Computed values

Q: What does r2SCAN meta-GGA give for MgOsSn$_{4}$ (I4/mcm)?
A: The energy of formation is -0.07 eV per atom.

In experiments on Pd2Ga (Pnma), the formation enthalpy is -193.2 kJ/mol (powder, direct synthesis calorimetry).
Task: estimate the r2SCAN meta-GGA result for Pd$_{2}$Ga (Pnma).
Answer: energy of formation -0.65 eV per atom

Q: What does r2SCAN meta-GGA give for elemental iron (Im$\bar{3}$m) (spin-unpolarized)?
A: The energy of formation is 1.06 eV per atom.

Task: estimate the r2SCAN meta-GGA result for Ca$_{2}$MnCuSi$_{2}$ (P4/nmm).
Answer: energy of formation -0.48 eV per atom